compound & space group & case & theory & volume [Å³/atom] & experiment \\
\hline
magnesium lead selenide MgPb$_{2}$Se$_{3}$ & P-3m1, #164 & -1.2% biaxial strain parallel to (0001) & r2SCAN & 26.1 & - \\
scandium indium gallium nitride ScInGaN$_{3}$ & P3m1, #156 & P = 12 GPa & r2SCAN & 10.6 & - \\
Ti$_{4}$Si$_{2}$CN & P-3m1, #164 & - & LDA & 12.1 & - \\
K$_{2}$SiH$_{6}$ & Fm-3m, #225 & - & MACE-MPA-0 (machine-learned potential) & 13.4 & - \\
ZrRuNiAl & F-43m & - & vdW-DF3-opt2 & 14.8 & - \\
Ag$_{2}$SeO$_{4}$ & Fddd, #70 & - & PBEsol & 14.5 & volume = 14.60 Å³/atom (diffraction) \\
chalcopyrite CuInS2 & I-42d & - & HSE06 & 21.5 & volume = 21.04 Å³/atom (diffraction) \\
niobium titanium nitride NbTiN$_{2}$ & Pmc2$_{1}$, #26 & - & r²SCAN+D3(BJ)+SOC & 10.2 & - \\
Y$_{2}$Sc$_{2}$CAs$_{2}$ & I4/mmm, #139 & - & PET-OMAD-S (machine-learned potential) & 19.7 & - \\
L12 VRh$_{3}$ & - & uniaxial strain ε = -0.75% along [111] & MACE-MPA-0 (machine-learned potential) & 13.9 & unstrained VRh3 (Pm-3m): volume = 13.55 Å³/atom (diffraction) \\
rhombohedral graphite (C) & R-3m, #166 & - & vdW-DF3-opt1 & 8.6 & volume = 8.74 Å³/atom (diffraction) \\
VZrS$_{3}$Se & Cm, #8 & - & HSE06+D3(BJ) & 19.8 & - \\
Ag$_{2}$HgGeTeS$_{3}$ & Cm, #8 & - & r2SCAN & 25.0 & - \\
lithium titanium tin oxide Li$_{4}$TiSnO$_{6}$ & C2/m, #12 & - & PBEsol & 9.8 & - \\
FePd$_{3}$ intermetallic & R-3m, #166 & - & optPBE-vdW & 14.8 & - \\
AuGeP2 & I-42d & - & WC & 20.8 & - \\
In$_{2}$Ga$_{2}$Sb$_{3}$As & P3m1, #156 & +3% biaxial strain parallel to (0001) & PET-MAD-S 1.6 (machine-learned potential) & 31.8 & - \\
ordered Sn$_{0.5}$Ge$_{0.5}$ & I2$_{1}$2$_{1}$2$_{1}$, #24 & - & r2SCAN & 28.8 & - \\
chalcopyrite CdSnSb$_{2}$ & - & -2.4% biaxial strain parallel to (100) & r²SCAN+rVV10 & 33.7 & - \\
SrLaPSe & R3m, #160 & - & SevenNet-l3i5 (machine-learned potential) & 29.7 & - \\
CaLaIn$_{4}$ intermetallic & Imm2, #44 & - & r²SCAN+D3(BJ)-ATM & 27.5 & - \\
ordered Zn$_{0.5}$Hg$_{0.5}$Se & Cmmm, #65 & - & PET-MAD-S 1.6 (machine-learned potential) & 27.5 & - \\
silver actinium lead selenide AgAcPb$_{2}$Se$_{4}$ & I4/mmm, #139 & - & r²SCAN+SOC & 28.9 & - \\
ordered Ba$_{0.875}$Sr$_{0.125}$O & P-6m2, #187 & - & PBEsol+D3(BJ) & 19.1 & - \\